First-principles data

[r2SCAN+D3(BJ)] fcc Ar in Fm-3m, at 2 GPa: theoretical minimum direct band gap = 9.934 eV [experiment: Ar (Fm-3m) at ambient pressure: optical gap 12.06 eV (n=1 exciton in vacuum-ultraviolet absorption)]
[HSE] orthorhombic GaInSTe in Ima2, no. 46, at a pressure of 4.5 GPa: unit-cell edge length a = 6.631 Å, volumetric mass density = 5.933 g cm⁻³, avg. NN distance rNN = 2.721 Å
[r²SCAN] triclinic MoTaTi₂C₃ in P1̄, no. 2, biaxial ε∥ = -1%, (010) plane: maximum distance from C to its first-shell neighbors = 2.231 Å, out-of-plane strain normal to (010) = 0.681 %
[MACE-MPA-0 (machine-learned potential)] monoclinic ZnCd₅S₃Te₃ in Cm, no. 8: ΔHf = -0.55 eV atom⁻¹
[PET-OMat-S (machine-learned potential)] tetragonal Ni₂PtCo₃ in I4₁/amd, no. 141: ΔHf = -0.03 eV atom⁻¹
[PBEsol+SOC] monoclinic IrBa₃O₆ in C2/m, no. 12: magnetic moment per atom = 0.24 μ_B/atom
[PBEsol+D3(BJ)] monoclinic C₄H₉As₇ in P2₁/m, no. 11: density of electronic states g(E) within roughly 0.4 eV on either side of the Fermi level = 0.135 states/eV per atom
[r2SCAN-L] cubic W₃Ta₅ in Im3̄m, no. 229: ΔHf = -0.06 eV atom⁻¹